Computed values

Experimentally, C2H3N (P21/c) at ambient pressure has a highest zone-centre phonon of 3000 cm⁻¹ (81 K, infrared transmission). According to r2SCAN+D3(BJ), monoclinic methyl cyanide [P2_1/c] (at 3 GPa) (remark: without LO-TO splitting) has a maximum zone-center phonon frequency (no LO-TO splitting) of 3154 cm-1.
According to MACE-MPA-0 (machine-learned potential), tetragonal La2Ni4ZnGa3 [P-4m2] has a cell volume per atom of 17.8 A^3/atom.
When SiO2 (amorphous) is measured, the electron mass is 0.5 m_e (film, tunnelling effective mass, thermally grown thin oxide, Fowler-Nordheim tunnelling). According to r2SCAN meta-GGA, moganite (silicon dioxide) [C2/c] (-1.6% biaxial strain in the (010) plane) has an electron effective mass of 0.49 m₀.
At the HSE06 hybrid DFT level, monoclinic CaTa2Sb2O11 [Cm] shows a calculated direct band gap of 3.757 eV.
At the HSE06 hybrid DFT level, rhombohedral KTlMnSnI6 [R3] shows an E_form of -0.95 eV atom⁻¹.
At the GGA-PBEsol level, hexagonal CaInSn [P6_3/mmc] (at 1.5 GPa) shows an electronic density of states near the Fermi level (within about 0.2 eV) of 0.337 states/eV per atom.
At the SevenNet-0 (machine-learned potential) level, monoclinic InGaAlSb3 [Cm] (+3% uniaxial strain along [001]) shows a ΔE vs. the undeformed cell of 2.916 meV atom⁻¹ and an axial stress under uniaxial loading (tensile positive) of 0.991 GPa.
Experiment gives unstrained TaS2 (Fmm2) a volume of 35.06 Å³/atom (diffraction). At the rev-vdW-DF2 level, rhombohedral tantalum(IV) sulfide [R-3m] (-1% uniaxial strain along [11-20]) shows a cell volume per atom of 19.5 A^3/atom.
At the HSE12+SOC level, triclinic C4H5BrN2O [P-1] (at 3 GPa) (remark: doubtful) shows an electron effective mass of 2.11 m₀.
At the PET-OMAD-S (machine-learned potential) level, orthorhombic CaGa2Se2Te2 [Cccm] shows an E_form of -0.82 eV atom⁻¹.
At the HSEsol level, CsGaTe2 [Ama2] shows a calculated direct band gap of 2.269 eV.
According to rev-vdW-DF2, orthorhombic BrI [Cmcm] (-1% biaxial strain in the (001) plane) (remark: doubtful: it relaxed to a cell whose proportions differ from the given one's by over 8%) has a hole conductivity effective mass (directional harmonic mean) of 2.486 m₀, a ΔE vs. the undeformed cell of 0.518 meV atom⁻¹ and an avg. in-plane stress (+ = tension) of -0.145 GPa.